Computed values

orthorhombic Li2GeO3 (Cmc2_1, no. 36), start: r²SCAN
functional: GW (G0W0 from r2SCAN)
calculated band gap: 7.09 eV
experiment: optical gap 6.0 eV

cubic perovskite SrCrO3 (Pm-3m)
functional: PBEsol
density: 5.77 g/cm³
states at Fermi level: 0.45 per eV per atom